Calculated properties

AM05 predicts that Mn3Ge (#194) has a mean density of states in a window of roughly ±0.2 eV centred on EF of 1.371 states/eV per atom, a DOS spin polarization near EF of 54.35 % and a largest local magnetic moment (spin contribution) of 1.356 μ_B. In the lab, it shows an ordered moment of 2.5 μB (for Mn, roughly, at 100 K, by neutron diffraction, on a powder).
r2SCAN predicts that Nb3MoN4 (#25) (+1.5% [010] uniaxial strain) has a mean density of states in a window of roughly ±0.2 eV centred on EF of 0.274 states/eV per atom, an energy difference ΔE with respect to the unstrained lattice of 5.219 meV atom⁻¹ and a σ_uniaxial (tensile > 0) of 10.43 GPa.
optB88-vdW gives GeSe2 (#164) a mean density of states in a window of roughly ±0.2 eV centred on EF of 0.318 states/eV per atom and a mean magnitude of the group velocity on the Fermi surface of 3.018 10⁵ m/s.
PBE+D3(BJ) gives MoBiBr (P-6m2) a mean density of states in a window of roughly ±0.2 eV centred on EF of 1.112 states/eV per atom.
PBEsol predicts that Cu4In3Sn (#25) (under uniaxial strain of +2% in the [100] direction, other dimensions fixed) has a mean density of states in a window of roughly ±0.2 eV centred on EF of 0.321 states/eV per atom, an energy difference ΔE with respect to the unstrained lattice of 2.213 meV atom⁻¹ and a σ_uniaxial (tensile > 0) of 1.907 GPa.
r2SCAN gives Zr3Ag (#221) a mean density of states in a window of roughly ±0.2 eV centred on EF of 1.330 states/eV per atom and a mean magnitude of the group velocity on the Fermi surface of 2.710 10⁵ m/s.
r2SCAN gives ordered W0.875Mo0.125 (#115) (-2% [110] uniaxial strain) (remark: doubtful) a mean density of states in a window of roughly ±0.2 eV centred on EF of 0.355 states/eV per atom.
r2SCAN predicts that AuAg2CuIn (#160) (under 6 GPa) (remark: doubtful) has a mean density of states in a window of roughly ±0.2 eV centred on EF of 0.246 states/eV per atom.
LDA gives BaLaFe2O6 (Fm-3m) (no spin) a mean density of states in a window of roughly ±0.2 eV centred on EF of 1.546 states/eV per atom.
vdW-DF-cx predicts that BiSbSe3 (#160) has a mean density of states in a window of roughly ±0.2 eV centred on EF of 0.211 states/eV per atom.
PBEsol gives Si3Sn (Cm) (on the lattice of Ga3Sn) a mean density of states in a window of roughly ±0.2 eV centred on EF of 0.508 states/eV per atom.
PBEsol predicts that Ni6InAs (#123) (biaxial ε∥ = +1.2%, (100) plane) (remark: doubtful) has a mean density of states in a window of roughly ±0.2 eV centred on EF of 0.597 states/eV per atom.
LDA predicts that α-Sn (#227) (biaxial ε∥ = -0.75%, (001) plane) has a mean density of states in a window of roughly ±0.2 eV centred on EF of 0.052 states/eV per atom, an energy difference ΔE with respect to the unstrained lattice of 0.752 meV atom⁻¹ and a mean in-plane normal stress in the tension-positive convention of -0.507 GPa.
TPSS gives tetrataenite (NiFe) a mean density of states in a window of roughly ±0.2 eV centred on EF of 0.610 states/eV per atom, a mean magnitude of the group velocity on the Fermi surface of 4.871 10⁵ m/s, a DOS spin polarization near EF of -36.48 % and a largest local magnetic moment (spin contribution) of 2.584 μ_B. In the lab, Fe0.5Ni0.5 (alloy, Fm-3m) shows an ordered moment of 2.54 μB (single crystal, for Fe, 300 K, disordered, neutron scattering).
PBE+D3(BJ) gives hcp Cu (biaxial ε∥ = +0.8%, (0001) plane) a mean density of states in a window of roughly ±0.2 eV centred on EF of 0.322 states/eV per atom, a mean magnitude of the group velocity on the Fermi surface of 9.946 10⁵ m/s and an energy difference ΔE with respect to the unstrained lattice of 1.033 meV atom⁻¹.
PBE predicts that Al4C2Ge (#160) has a mean density of states in a window of roughly ±0.2 eV centred on EF of 0.261 states/eV per atom.
MS2 gives CuVOTe (#129) a mean density of states in a window of roughly ±0.2 eV centred on EF of 0.270 states/eV per atom, a DOS spin polarization near EF of 68.39 % and a largest local magnetic moment (spin contribution) of 1.972 μ_B.
r2SCAN gives LaRhGe3 (I4mm) (-1% biaxial strain in the (001) plane) a mean density of states in a window of roughly ±0.2 eV centred on EF of 0.295 states/eV per atom, an energy difference ΔE with respect to the unstrained lattice of 2.319 meV atom⁻¹ and a mean in-plane normal stress in the tension-positive convention of -1.883 GPa.
TPSS gives ZnGeSn2N4 (#82) (biaxial ε∥ = -2.4%, (001) plane) a mean density of states in a window of roughly ±0.2 eV centred on EF of 0.221 states/eV per atom.
PBEsol gives MnFeCo3Ni3 (P-4m2) a mean density of states in a window of roughly ±0.2 eV centred on EF of 1.137 states/eV per atom, a DOS spin polarization near EF of -19.09 % and a largest local magnetic moment (spin contribution) of 2.765 μ_B.
WC predicts that Ni2ReSn (Fm-3m) (on the lattice of Ni2MnSn) has a mean density of states in a window of roughly ±0.2 eV centred on EF of 1.154 states/eV per atom, a mean magnitude of the group velocity on the Fermi surface of 2.178 10⁵ m/s, a DOS spin polarization near EF of -13.32 % and a largest local magnetic moment (spin contribution) of 0.620 μ_B.
r2SCAN+rVV10 predicts that NbReS2Se2 (#187) (biaxial ε∥ = +3%, (0001) plane) has a mean density of states in a window of roughly ±0.2 eV centred on EF of 0.670 states/eV per atom.
BLYP gives Co3Pt2Cu3 (#115) (+0.75% [001] uniaxial strain) a mean density of states in a window of roughly ±0.2 eV centred on EF of 1.075 states/eV per atom, a DOS spin polarization near EF of -66.26 % and a largest local magnetic moment (spin contribution) of 1.736 μ_B.
PBE gives ZrNbO4 (#115) a mean density of states in a window of roughly ±0.2 eV centred on EF of 0.643 states/eV per atom.